Simulation summary

Formula & Symmetry & System & Functional & Remark & Result & expt. \\
\hline
Sc2In3AlN6 (010) surface & No. 12 & t_film = 9.6 Å & r2SCAN & - & average distance from each atom to its closest neighbor 2.126 Å; slab thickness d between the centres of the outermost atoms 7.956 Å; min. internuclear distance 1.973 Å & - \\
gamma-diindium trisulfide & - & nanosheet, 3 monolayers & r2SCAN+D3(BJ) & - & ionization energy 7.0 eV & - \\
CdAuP3 & C2/m & - & SevenNet-l3i5 (machine-learned potential) & - & enthalpy of formation -0.1 eV per atom & - \\
Cd3ZnS4 & No. 111 & neutral native zinc interstitial (Zn_i), (001)-oriented, in-plane biaxial strain of -0.5%, supercell size 32 atoms & PBE & - & theoretical largest gap near EF 0.991 eV; theoretical energy of the lowest unoccupied state relative to the highest occupied state 0.991 eV & - \\
MgCdSe2 & No. 156 & - & PBEsol & - & cell length a 4.266 Å; unit-cell edge length c 13.81 Å; calculated density 4.497 g/cm^3; average distance from each atom to its closest neighbor 2.595 Å; min. internuclear distance 2.573 Å & - \\
Cd4S3Te (11-20) surface & No. 166 & t_film = 3.9 Å & AM05 & - & ionization energy 5.2 eV & - \\
Al2HfO5 & Cmcm & - & r2SCAN & - & harmonic mean of the directional hole effective masses 1.091 m0 & - \\
Al4P2AsSb & R3m & Si substituting for Sb, 1 in 4 & PBE & - & substitution energy 0.4 eV & - \\
CdMgSSe & No. 156 & indium replacing cadmium (In_Cd), 1/9 substitution & HSE06 & doubtful & net spin magnetic moment per cell 1 μ_B; max. atomic spin moment ms 0.157 μ_B & - \\
Ta2NbN3 & No. 187 & - & PBE & - & cell length a 2.954 Å; unit-cell edge length c 8.684 Å & - \\
RhPt (10-10) surface & No. 166 & t_film = 5.5 Å & PBE & - & DOS near EF (about ±0.2 eV) 1.975 states/eV per atom & - \\
WMoSi4 (110) surface & No. 67 & t_film = 3.9 Å & PBE & - & electron work function 4.9 eV & - \\
Pd2In3 & No. 164 & - & optB86b-vdW & - & DOS near EF (about ±0.2 eV) 0.326 states/eV per atom & - \\
InBP2 (11-20) surface & No. 160 & t_film = 7.3 Å & r2SCAN & - & theoretical band gap Eg 0.8 eV & - \\
Li3PS2Se2 & P-421m & - & LDA & doubtful: it includes the strain energy of another functional's geometry & enthalpy of formation -0.9 eV per atom & - \\
LaRhSi3 (100) surface & No. 107 & t_film = 6.4 Å & PBEsol & - & specific surface energy 1.4 J m⁻² & - \\
Zr2SiGe (100) surface & No. 31 & t_film = 3.8 Å & PBE & - & DOS near EF (about ±0.2 eV) 0.666 states/eV per atom & - \\
NaCl-type cadmium(II) selenide (001) surface & - & t_film = 11.5 Å & PBEsol & - & theoretical band gap Eg 0.0 eV & bulk CdSe (P63mc): band gap = 1.7 eV (300 K) \\
CoAl2 & I4/mmm & (001) surface, 4.1 Å film & PBE & - & DOS near EF (about ±0.2 eV) 1.371 states/eV per atom & - \\
orthorhombic germanium(II) sulfide & - & nanosheet, 3 monolayers & LDA & - & ionization energy 5.1 eV & GeS (orthorhombic layered, Pnma): ionisation energy = 5.74 eV (XPS) \\
orthorhombic potassium metaniobate & - & neutral niobium vacancy (V_Nb), referenced to the elemental phases, 30 atoms per supercell, biaxial ε∥ = -1% in (100) & PBEsol & - & ΔEf 13.3 eV & - \\
SnC & I-4m2 & neutral H interstitial, under -1.5% of biaxial strain in the (001) plane, 32-atom cell & PBEsol & - & theoretical largest gap near EF 0.459 eV; theoretical energy of the lowest unoccupied state relative to the highest occupied state 0.000 eV & - \\
B2 cobalt monosilicide & - & platinum replacing cobalt (Pt_Co), 25% Pt doping & PBE & - & net spin magnetic moment per cell 1.237 μ_B; max. atomic spin moment ms 0.406 μ_B & - \\
alpha-cristobalite silicon(IV) oxide (100) surface & - & t_film = 5.0 Å & BKS (force field) & - & specific surface energy 1.9 J m⁻² & SiO2 (amorphous): mean surface energy = 0.27 J/m² (surface enthalpy) \\